DFT results

According to HSE06 hybrid DFT, Pd10InHgSe2 [I4/mmm] (+2% biaxial strain in the (001) plane) has a calculated Eg of 0.0 eV.
At the HSEsol level, AlIn2N3 [Cmc21] shows a calculated minimum direct band gap of 2.036 eV.
At the MACE-MPA-0 (machine-learned potential) level, wolframite-type scandium tantalate [P2/c] shows an atomic volume of 12 Å^3/atom.
According to DFT (PBE), TaNiB2 [Pnma] has an atomic volume of 10 Å^3/atom. Measurements on it find a volume of 9.58 Å³/atom (diffraction).
At the WC level, InGa2BAs4 [P-4m2] (remark: doubtful: it includes the strain energy of another functional's geometry) shows a heat of formation of 0.0 eV/atom.
At the MS2 level, SrCF [C2/m] (remark: doubtful: it includes the strain energy of another functional's geometry) shows a heat of formation of -2.0 eV/atom.
At the HSE06 hybrid DFT level, TiSi [Cmmm] shows a heat of formation of -0.6 eV/atom. Experiment gives TiSi (Pnma) a formation enthalpy of -39.2 kcal/mol, or -0.85 eV/atom (298 K).
At the r2SCAN meta-GGA level, BaMgAgGa [R3m] (at 3 GPa) shows a N(E) within ~0.2 eV of EF of 0.568 states/eV per atom and a mean magnitude of the group velocity on the Fermi surface of 3.642 10⁵ m/s.
According to PET-OMat-S (machine-learned potential), In3Ga2N4As [I-4m2] has an atomic volume of 16 Å^3/atom.
At the MACE-MPA-0+D3(BJ) (machine-learned potential) level, GeClF3 [Cmc21] (at 4 GPa) shows an atomic volume of 16 Å^3/atom.
According to SevenNet-0 (machine-learned potential), Pt2AgCu2In [P3m1] (remark: without LO-TO splitting) has a highest Γ-point phonon frequency of 168 cm-1.
At the r2SCAN meta-GGA level, Sr3MoO6 [P21/c] (+1% biaxial strain in the (100) plane) shows a d_max from O to its first coordination shell of 1.947 Å and an out-of-plane strain ε⊥ for the (100) orientation of -1.057 %.
According to HISS, Ag2NiGeSe4 [I-4] (spins alternating (110) planes) (remark: doubtful) has an atomic volume of 24 Å^3/atom.
According to PET-MAD-S 1.6 (machine-learned potential), KMg2F5 [Immm] has an atomic volume of 11 Å^3/atom.
According to DFT (PBEsol), GaAlBP3 [Cm] has a directional harmonic mean hole mass ⟨1/mh*⟩⁻¹ of 0.283 m_0, a Voigt–Reuss–Hill shear modulus of 66.02 GPa, a Hill-averaged Young's modulus of 163.5 GPa, a polycrystalline Poisson's ratio ν (Hill average) of 0.238 and a Vickers hardness HV from an empirical formula of 9.969 GPa.
At the DFT (PBEsol) level, Be2Sn2P3As [C2] (remark: without LO-TO splitting) shows a highest Γ-point phonon frequency of 587 cm-1.
At the r2SCAN meta-GGA level, ScPd6Bi [P4/mmm] shows an atomic volume of 16 Å^3/atom.
At the optB88-vdW level, Au2Ag2Ga [P4/mbm] (-1% uniaxial strain along [110]) shows a calculated Eg of 0.0 eV.
According to HSE06 hybrid DFT, MgAg2GeTe4 [Ama2] has a crystal density of 5.327 g/cm3, a mean nearest-neighbour distance of 2.667 Å, a lattice constant a of 9.100 Å, a lattice parameter b of 9.062 Å and a lattice parameter c of 12.44 Å.
According to r2SCAN meta-GGA, PbZnSSe [R-3m] has a heat of formation of -0.6 eV/atom.
At the DFT (PBEsol) level, Cu2ZnZrSe4 [Ama2] shows an energy relative to the I-42m ordering of -35.47 meV/atom.
At the r2SCAN meta-GGA level, Be2CdSe3 [Cc] shows a heat of formation of -0.8 eV/atom.
According to PET-OMat-S (machine-learned potential), Ti4Ru2NiAl9 [P4mm] has an atomic volume of 15 Å^3/atom.
According to GW (G₀W₀@HSE06), Sr2PbS3 [Immm] has a calculated Eg of 3.2 eV.
According to DFT (PBEsol), WMnFeGa [F-43m] has a crystal density of 12.38 g/cm3, a mean nearest-neighbour distance of 2.513 Å, a lattice constant a of 5.804 Å and a mean distance between the gallium site and the 8 closest atoms of 2.513 Å.
At the revTPSS level, Nb2V2Pt [P2/m] shows a N(E) within ~0.4 eV of EF of 1.153 states/eV per atom.
According to r2SCAN meta-GGA, MnCo2Zn3 [Cmmm] has a N(E) within ~0.2 eV of EF of 0.485 states/eV per atom, a spin polarization near the Fermi level of -50.30 % and a maximum spin magnetic moment on a single atom of 3.449 μB.
According to r2SCAN+D3(BJ), C12H8Br2AgN4 [P-1] has an atomic volume of 12 Å^3/atom.
According to HSE03+SOC, Nb2TaSiGe5 [C2] (-2.4% biaxial strain in the (001) plane) has a calculated Eg of 0.0 eV.
At the SevenNet-0 (machine-learned potential) level, AuGe4P2 [C2/m] shows a heat of formation of 0.0 eV/atom.
At the DFT (PBEsol) level, Ba7In3O2 [Cmmm] shows a Debye temperature from elastic constants of 190.1 K.
At the HSE06 hybrid DFT level, Ca2V3O8 [C2/m] (-0.75% biaxial strain in the (001) plane) shows an atomic volume of 12 Å^3/atom.